Simulation summary

Crystal	Space group	System	Method	Result	experiment
CaGa₂	P6₃/mmc	(0001) biaxial strain, ε = +1%	r2SCAN	cell parameter a 4.488 Å; c-axis length 7.311 Å; crystallographic density Dx 4.675 g/cm³; average nearest-neighbor distance 2.780 Å; minimum first-shell coordination distance d_min of Ga 2.673 Å; maximum distance from Ga to its first-shell neighbors 3.371 Å	unstrained CaGa2 (P63/mmc): a = 4.471, c = 7.392 Å (Guinier powder XRD)
Bi₂FeAlO₆	P4/mmm	-	PBE	cell parameter a 3.804 Å; c-axis length 7.702 Å; crystallographic density Dx 8.893 g/cm³; average nearest-neighbor distance 2.059 Å	-
Ag₂NiO₂	R3̄m	-	PBE	cell parameter a 2.920 Å; c-axis length 25.15 Å; crystallographic density Dx 8.220 g/cm³; average nearest-neighbor distance 2.234 Å	a = 2.915, c = 24.092 Å (diffraction)
PdAl₄	Ccce	-	PBEsol	cell parameter a 5.408 Å; b 11.63 Å; c-axis length 5.470 Å; crystallographic density Dx 4.137 g/cm³; average nearest-neighbor distance 2.537 Å	-
MnPtAgPb	F4̄3m	-	PBEsol	cell parameter a 6.573 Å; crystallographic density Dx 13.21 g/cm³; average nearest-neighbor distance 2.846 Å	-
C54 titanium disilicide	-	-	PBEsol	cell parameter a 4.768 Å; b 8.192 Å; c-axis length 8.508 Å; crystallographic density Dx 4.159 g/cm³; average nearest-neighbor distance 2.526 Å; minimum first-shell coordination distance d_min of Ti 2.539 Å	a = 4.8, b = 8.27, c = 8.55 Å (quoted from Rosenkranz and Frommeyer, on the paper's own axes), density 4.15 g/cm³ (orthorhombic)
SrSnS₃	R3m	-	PBE	cell parameter a 4.074 Å; c-axis length 25.75 Å; crystallographic density Dx 4.071 g/cm³; average nearest-neighbor distance 2.764 Å; minimum first-shell coordination distance d_min of Sn 2.660 Å; maximum distance from Sn to its first-shell neighbors 2.864 Å	-
LiAgSn₂	P3̄m1	0.5 GPa	PBE	cell parameter a 4.426 Å; c-axis length 5.408 Å; crystallographic density Dx 6.374 g/cm³; average nearest-neighbor distance 2.768 Å; minimum first-shell coordination distance d_min of Ag 2.704 Å; maximum distance from Ag to its first-shell neighbors 2.833 Å	-
Ti2SiGe	Pmmm	at 20 GPa	PBEsol	cell parameter a 3.525 Å; b 3.694 Å; c-axis length 4.039 Å; crystallographic density Dx 6.201 g/cm³; average nearest-neighbor distance 2.553 Å; minimum first-shell coordination distance d_min of Ti 2.553 Å	-
Au₂AgPb	P6̄m2	0.5 GPa	LDA	cell parameter a 4.257 Å; crystallographic density Dx 13.60 g/cm³; average nearest-neighbor distance 2.744 Å; avg. NN distance at the Pb site (6 neighbors) 2.855 Å	-
Mn₅Pd₁₀In₄Sb	R3̄m	-	PBE	cell parameter a 4.541 Å; c-axis length 55.64 Å	-
TiTaNbRu₃	Pmm2	-	PBEsol	cell parameter a 3.049 Å; b 6.095 Å; c-axis length 9.713 Å; crystallographic density Dx 11.50 g/cm³; average nearest-neighbor distance 2.654 Å; minimum first-shell coordination distance d_min of Nb 2.642 Å	-
27R-SiC	R3m	-	r2SCAN	cell parameter a 3.077 Å; c-axis length 67.98 Å; crystallographic density Dx 3.225 g/cm³; average nearest-neighbor distance 1.884 Å; minimum first-shell coordination distance d_min of C 1.883 Å; maximum distance from C to its first-shell neighbors 1.894 Å	a = 3.073, c = 67.86 Å (27R), density 3.21 g/cm³ (27R)
gamma-stannous fluoride	P4₁2₁2	(001) biaxial strain, ε = -1%	PBEsol	cell parameter a 5.000 Å; c-axis length 8.229 Å; crystallographic density Dx 5.059 g/cm³; average nearest-neighbor distance 2.128 Å; minimum first-shell coordination distance d_min of Sn 2.128 Å; maximum distance from Sn to its first-shell neighbors 2.316 Å	unstrained SnF2 (C2/c): density 4.85 g/cm³ (293 K)
wurtzite cadmium selenide	P6₃mc	uniaxially strained by -3% along [0001]	PBEsol	cell parameter a 4.338 Å; c-axis length 6.802 Å; crystallographic density Dx 5.734 g/cm³; average nearest-neighbor distance 2.618 Å; minimum first-shell coordination distance d_min of Se 2.618 Å; maximum distance from Se to its first-shell neighbors 2.624 Å	unstrained CdSe (P63mc): a = 6.05 Å, density 5.66 g/cm³
InAlO3	R-3c	-	r2SCAN	cell parameter a 5.172 Å; c-axis length 12.84 Å; crystallographic density Dx 6.357 g/cm³; average nearest-neighbor distance 1.940 Å	-
tetragonal lithium indium oxide	-	-	PBEsol	cell parameter a 4.339 Å; c-axis length 9.269 Å; crystallographic density Dx 5.852 g/cm³; average nearest-neighbor distance 2.174 Å; minimum first-shell coordination distance d_min of O 2.174 Å; maximum distance from O to its first-shell neighbors 2.456 Å	a = 4.312, c = 9.342 Å (single crystal, diffraction)
Fe₃Ni₂	C2/m	uniaxially strained by -1.5% along [001]	PBEsol	cell parameter a 11.55 Å; b 3.968 Å; c-axis length 2.385 Å; crystallographic density Dx 8.763 g/cm³; average nearest-neighbor distance 2.385 Å; minimum first-shell coordination distance d_min of Ni 2.385 Å	-
AgNiAsBr	R3m	4.5 GPa	PBE	cell parameter a 3.459 Å; c-axis length 21.93 Å; crystallographic density Dx 7.045 g/cm³; average nearest-neighbor distance 2.477 Å; minimum first-shell coordination distance d_min of Ni 2.369 Å; maximum distance from Ni to its first-shell neighbors 2.541 Å	-
alpha-lithium aluminate	-	12 GPa	PBE	cell parameter a 2.771 Å; c-axis length 13.83 Å; crystallographic density Dx 3.571 g/cm³; average nearest-neighbor distance 1.937 Å; minimum first-shell coordination distance d_min of Al 1.899 Å; maximum distance from Al to its first-shell neighbors 1.899 Å	LiAlO2 (R-3m) at ambient pressure: a = 2.799, c = 14.18 Å; LiAlO2 (α, R-3m) at ambient pressure: density 3.41 g/cm³
LaScAl₂O₆	Imm2	1.5 GPa	PBEsol	cell parameter a 5.278 Å; b 7.377 Å; c-axis length 5.206 Å; crystallographic density Dx 5.470 g/cm³; average nearest-neighbor distance 1.953 Å; minimum first-shell coordination distance d_min of O 1.868 Å	-
InGaNAs	P3m1	uniaxially strained by -1.2% along [112̄0]	PBEsol	cell parameter a 3.749 Å; c-axis length 12.48 Å; crystallographic density Dx 6.032 g/cm³; average nearest-neighbor distance 2.190 Å; minimum first-shell coordination distance d_min of As 2.357 Å; maximum distance from As to its first-shell neighbors 2.669 Å	-
AlGa3Sb4	P-43m	-1.2% uniaxial strain along [111]	PBE	cell parameter a 6.205 Å; crystallographic density Dx 5.027 g/cm³; average nearest-neighbor distance 2.676 Å; minimum first-shell coordination distance d_min of Sb 2.675 Å; maximum distance from Sb to its first-shell neighbors 2.692 Å; mean lateral strain ε_lat 0.268 %	-
WC-type vanadium nitride	-	-	PBE	cell parameter a 2.742 Å; c-axis length 2.648 Å; crystallographic density Dx 6.254 g/cm³; average nearest-neighbor distance 2.064 Å; shortest distance between vanadium and a neighbouring atom 2.064 Å	VN (B1 rock-salt, Fm-3m): density 6.102 g/cm³ (calculated from X-ray lattice constant)
Ba₂GdInTe₅	Cmc2₁	-	PBE+U	cell parameter a 4.599 Å; b 20.60 Å; c-axis length 14.27 Å	a = 4.501 Å (153 K, X-ray diffraction, on the paper's own axes)
Ta₃Nb₂C₅	C2/m	(010) biaxial strain, ε = -1.2%	PBEsol	cell parameter a 10.30 Å; b 3.167 Å; c-axis length 7.604 Å; crystallographic density Dx 12.14 g/cm³; average nearest-neighbor distance 2.191 Å; minimum first-shell coordination distance d_min of Ta 2.184 Å	-
Pd2NiGe2Si	P-4m2	-1.2% biaxial strain in the (001) plane	PBEsol	cell parameter a 3.306 Å; c-axis length 7.846 Å; crystallographic density Dx 8.614 g/cm³; average nearest-neighbor distance 2.474 Å; minimum first-shell coordination distance d_min of Ge 2.542 Å; maximum distance from Ge to its first-shell neighbors 2.938 Å	-
Pt₂S₂SeTe	C2/m	-	r2SCAN+D3(BJ)	cell parameter a 12.59 Å; b 3.695 Å; c-axis length 12.75 Å; crystallographic density Dx 8.400 g/cm³; average nearest-neighbor distance 2.449 Å; angle β between the conventional lattice vectors a and c 118.2 degrees	-
BaSrPt₂As₂	P3̄m1	uniaxially strained by -1% along [112̄0]	PBEsol	cell parameter a 4.277 Å; c-axis length 9.265 Å; crystallographic density Dx 8.723 g/cm³; average nearest-neighbor distance 2.756 Å; minimum first-shell coordination distance d_min of Pt 2.457 Å; maximum distance from Pt to its first-shell neighbors 2.466 Å	-
orthorhombic nickel germanide	-	-	LDA	cell parameter a 5.236 Å; b 3.429 Å; c-axis length 5.673 Å; crystallographic density Dx 8.565 g/cm³; average nearest-neighbor distance 2.298 Å; minimum first-shell coordination distance d_min of Ge 2.298 Å	a = 5.381, b = 3.428, c = 5.811 Å (diffraction, on the paper's own axes)
LiAgF₂	Cm	uniaxially strained by -0.8% along [100]	PBEsol	cell parameter a 10.48 Å; b 2.858 Å; c-axis length 10.06 Å; crystallographic density Dx 5.530 g/cm³; average nearest-neighbor distance 2.046 Å; minimum first-shell coordination distance d_min of F 1.901 Å	-
La₂NiZnS₆	R3̄	-	PBE	cell parameter a 6.918 Å; c-axis length 14.48 Å; crystallographic density Dx 4.932 g/cm³; average nearest-neighbor distance 2.447 Å; minimum first-shell coordination distance d_min of La 2.873 Å; maximum distance from La to its first-shell neighbors 3.659 Å	-